Simulation summary

In the lab, unstrained SrTiO3 (perovskite, Pm-3m) shows a smallest direct gap of 3.75 eV (ellipsometry). Calculations on strontium titanate (Amm2) (constrained to the BaTiO3 lattice) with DD-r2SCANH yield a computed minimum direct energy gap of 4.876 eV.

With PBEsol, we obtain for ordered In0.75Al0.25P0.5Sb0.5 (P3m1) (-1% equibiaxial strain in (10-10)) a strain-induced change in total energy of 1.715 meV/atom and a mean in-plane normal stress in the tension-positive convention of -1.009 GPa.

With PET-OMat-S (machine-learned potential), we obtain for Na2SeS (P63mc) (+1.6% biaxial strain in the (10-10) plane) a volume of 24.9 Å^3/atom.

Calculations on Au9In3Bi2Sb (R3) with r2SCAN (remark: doubtful) yield a lattice parameter c of 18.34 Å and a distance from indium to the furthest atom in its first coordination sphere of 3.598 Å.

Calculations on MgHg3Se4 (C2/m) with vdW-DF-C09 yield a computed minimum direct energy gap of 0.680 eV.

With GLLB-SC, we obtain for K2PdHg2Cl8 (C2/m) ((100) plane strained biaxially by +3%, remaining dimensions unchanged) (remark: doubtful) a directionally averaged hole effective mass (harmonic mean) of 4.651 m0.

Calculations on In2Ga5P6Sb (R3m) (+1.5% equibiaxial strain in (0001)) with PET-OMAD-S (machine-learned potential) yield a strain-induced change in total energy of 4.363 meV/atom and a mean in-plane normal stress in the tension-positive convention of 2.030 GPa.

Calculations on TiZr3S6Se2 (R-3m) with r2SCAN yield a formation energy from the elements of -1.66 eV/atom.

Calculations on Re3S5Se (P3m1) with r2SCAN+rVV10 yield an average DOS within approximately ±0.2 eV of the Fermi level of 0.879 states/eV per atom.

Calculations on Ni2Cu (P-3m1) (+1.5% equibiaxial strain in (0001)) with AM05 yield a volume of 10.8 Å^3/atom.

With r2SCAN-L, we obtain for CaPbP2O8 (C2/c) a volume of 13.2 Å^3/atom.

Calculations on ordered Sc0.5In0.5N (P3m1) (under uniaxial strain of -3.6% in the [0001] direction) with r2SCAN yield an electron effective mass m* of 0.21 m0.

Calculations on Cr6AlP (Pm-3) with PBEsol yield a formation energy from the elements of -0.28 eV/atom.

With PBEsol, we obtain for Sr6AgPt (R-3) an average DOS within approximately ±0.4 eV of the Fermi level of 0.751 states/eV per atom.

With r2SCAN, we obtain for Mn2PtIn3 (P4/mmm) (constrained to the Mn2NiIn3 lattice) a magnetization M of 1.15 μB/atom.

With r2SCAN, we obtain for Co4RuSi5 (P4/m) (remark: doubtful: it includes the strain energy of another functional's geometry) a formation energy from the elements of -0.34 eV/atom.

Calculations on CrMn2I6 (C2/m) with BEEF-vdW yield a volume of 37.1 Å^3/atom.

With PBEsol+DMFT, we obtain for Lu2MoWN6 (R3) a computed band gap of 1.88 eV.

Calculations on Hf2N2Se (P6_3/mmc) (+1.6% equibiaxial strain in (0001)) with r2SCAN yield a volume of 15.1 Å^3/atom.

Calculations on SrSiOSe2 (P212121) with r2SCANh yield a computed band gap of 4.48 eV.

With PBEsol, we obtain for scheelite-type lutetium orthovanadate an electron effective mass m* of 2.07 m0.

Calculations on Si2H12B2N2 (P2_1/c) with HSE06 (remark: doubtful) yield a directionally averaged hole effective mass (harmonic mean) of 2.341 m0.

Calculations on rhombohedral sulfur (+1.5% equibiaxial strain in (0001)) with PBEsol+D3 yield an electron effective mass m* of 1.31 m0.

Calculations on Li2MnCl4 (I-42m) ((001) plane strained biaxially by +2.4%, remaining dimensions unchanged) with WC yield a magnetization M of 0.71 μB/atom.

Calculations on ScTiRu6B (P42/mmc) with PBEsol yield a volume of 13.6 Å^3/atom.

With r2SCAN, we obtain for titanium(III) oxyfluoride (P4_12_12) (constrained to the VOF lattice) a largest on-site spin moment of 0.723 Bohr magnetons.

Calculations on bismuth telluride (R-3m) (at a pressure of 3 GPa) with r2SCAN yield a (V − V_0)/V_0 of -5.591 %.

With PET-OMat-S (machine-learned potential), we obtain for YCoAl4 (Cmcm) a volume of 17.3 Å^3/atom.

In the lab, CoPt (P4/mmm) shows a net moment of 1.2 μB/atom. With HSE06, we obtain for L10 CoPt (P4/mmm) a magnetization M of 1.23 μB/atom.

With r2SCAN, we obtain for Au6Ag5 (Immm) an average DOS within approximately ±0.4 eV of the Fermi level of 0.232 states/eV per atom.

Calculations on TaMoNiAl9 (R3) with PET-OMat-S (machine-learned potential) yield a formation energy from the elements of -0.21 eV/atom.

With r2SCAN, we obtain for ZrNbCrC (P-6m2) a formation energy from the elements of -0.04 eV/atom.